DFT results

Q: What does HSE06 with spin-orbit coupling give for As2Rb2Se6Sn (P-3)?
A: The calculated bandgap energy is 1.17 eV.

Q: What does HSE give for TlTeSe2 (P-1)?
A: The calculated bandgap energy is 0.00 eV.

Task: estimate the HSE result for strontium nickel tungstate (P2_1/c).
Answer: calculated bandgap energy 4.38 eV
Experiment gives Sr2NiWO6 (I4/m) a band gap of 3.3 eV (powder, UV-vis diffuse reflectance).

Q: What does r²SCAN give for LiCaFeN2 (P21/c)?
A: The calculated bandgap energy is 1.17 eV.

Q: What does HSE give for LiTlS (P4/nmm)?
A: The calculated bandgap energy is 1.60 eV.

Q: What does r²SCAN give for Zr2TaTe6 (P-31m) (no spin)?
A: The calculated bandgap energy is 0.00 eV.

Task: estimate the r²SCAN result for Nb2SiC (P63/mmc).
Answer: calculated bandgap energy 0.00 eV

Q: What does evGW0 give for GeSe2 (Ibam)?
A: The calculated bandgap energy is 2.18 eV.
Experimentally, GeSe2 (amorphous) has an optical gap of 2.2 eV (optical absorption).

Q: What does HSE give for In5P3S3 (Cm)?
A: The calculated bandgap energy is 1.81 eV.

Task: estimate the G0W0 with spin-orbit coupling result for Cd2Hg2S3Te (C2).
Answer: calculated bandgap energy 0.96 eV

Q: What does HSE give for FeMnO6Y2 (P2_1/c)?
A: The calculated bandgap energy is 1.70 eV.

Q: What does an optimally tuned hybrid with spin-orbit coupling give for N2SrZn2 (P-3m1)?
A: The calculated bandgap energy is 1.57 eV.
In the lab, it shows a band gap of 1.6 eV (powder).

Q: What does HSE give for HfO6V2 (C2/m)?
A: The calculated bandgap energy is 2.97 eV.

Q: What does r²SCAN give for Li3BO3 (P21/c)?
A: The calculated bandgap energy is 6.13 eV.

Q: What does PBE0 give for scheelite-type barium molybdate?
A: The calculated bandgap energy is 6.50 eV.
Experimentally, it has an optical gap of 4.5 eV (scheelite, powder, ball-milled 5 h at 500 rpm, crystallite size 24 nm, UV-Vis absorption).

Q: What does GW (G₀W₀@r²SCAN) give for B2LuO6Sc (R-3)?
A: The calculated bandgap energy is 8.03 eV.

Task: estimate the HSE result for NbO20Ta3V4 (Pm).
Answer: calculated bandgap energy 3.47 eV

Task: estimate the HSE result for spinel ZnFe2O4 (Fd-3m).
Answer: calculated bandgap energy 2.42 eV
When ZnFe2O4 (Fd-3m) is measured, the band gap is 1.92 eV (spinel).

Q: What does HSE give for C17H17O2N (P-1)?
A: The calculated bandgap energy is 3.67 eV.

Task: estimate the GGA-PBEsol result for umangite (Cu3Se2).
Answer: calculated bandgap energy 0.00 eV

Q: What does HSE give for CrLiS2 (P-3m1)?
A: The calculated bandgap energy is 2.48 eV.

Q: What does GW (G₀W₀@HSE06) give for zinc-blende InP (F-43m)?
A: The calculated bandgap energy is 1.52 eV.
As measured, it has a band gap of 1.35 eV (cubic (-43m)).

Q: What does HSE give for Al3CuP2Se2 (P-4m2)?
A: The calculated bandgap energy is 1.89 eV.

Q: What does HSE give for AgPd2Se3 (P-3m1)?
A: The calculated bandgap energy is 0.17 eV.